Simulation summary

Formula; Symmetry; Case; Method; Remark; Calculated band gap [eV]; lab value
Ag8In8OSe8Te7; C2; -; HSEsol; -; 0.68; -
AlSn7O16; Immm; -; r2SCANh; -; 0.44; -
Ga3Lu5; P63/mcm; -; r2SCAN+rVV10; -; 0.00; -
AgGaS3Zn; Cm; -; HSE06+D3; -; 2.03; -
Li4NbO12Ta3; R3; -; HSE06; -; 5.21; LiNb0.25Ta0.75O3 (alloy, R3c): band gap = 4.18 eV (diffuse reflectance)
O3Rb2Ti; Cmce; -; HSE06; -; 5.54; -
BaI2O6; C2/c; -; HSE06; -; 5.10; -
CsGdHgTe3; Cmcm; -; r2SCAN+rVV10; -; 1.33; -
Dy2MgO6Ti; P21/c; -; r2SCAN0; 4f levels left out; 6.18; -
ZnIn3AsSe4; P1; -; G0W0 with spin-orbit coupling; -; 1.80; -
PdB2O4; I-42d; -; HSE06; -; 2.93; -
MgFe(CO3)2; R-3; -; HSE06; -; 3.94; -
BrO4Sc3; Pmmn; -; HSE06; -; 3.64; -
BaCdP; C2/m; -; r²SCAN; -; 0.66; -
NNa2O24P5Zr4; C2; NM calculation; HSE06; -; 5.89; -
In2Se6Zn3; R3; -; HSE06; -; 1.88; -
IrSbYb; Pnma; -; r²SCAN; -; 0.00; -
Ag5O4Si; Pnnm; -; r2SCANh; -; 1.58; -
GdRu2Ta; P4/mmm; -; r²SCAN; -; 0.00; -
Ag4GaIn3O32Se8; C2/m; -; r2SCANh; -; 2.59; -
Rb4CaBr6; R-3c; -; HSE06; -; 5.45; -
zircon-type AsDyO4; -; -; DD-r2SCANH; 4f levels left out; 7.71; -
GeO5Sr3; P4/ncc; -; DD-r2SCANH with spin-orbit coupling; -; 6.14; -
Ag3NdTe3; R-3; -; HSE06; 4f levels left out; 1.65; -
CaCuIn2; Cmcm; -; PBEsol; -; 0.00; -
LaP6Si2; Cmc21; -; DD-r2SCANH with r2SCAN's spin-orbit coupling; -; 1.48; -
MgPdZn; Cmcm; -; r²SCAN; -; 0.00; -
high carnegieite (AlNaO4Si); -; -; HSE06; -; 6.36; -
In2SeS2; I41md; -; DD-r2SCANH with spin-orbit coupling; -; 3.35; -
Al2SiTe; I-42d; -; HSE06; -; 1.58; -
Na2O2Zn; P21/c; -; HSE06; -; 3.14; -
P2Zr; Pnma; -; r2SCAN+rVV10; -; 0.00; -